How well do first-principles methods describe AlVMoO7 (Pnma)?

Volume. Measurements give 13.99 Å³/atom (293 K, diffraction) and 13.97 Å³/atom (293 K, diffraction). Calculations give 14.03 Å³/atom with r2SCAN and 14.04 Å³/atom with r²SCAN+U.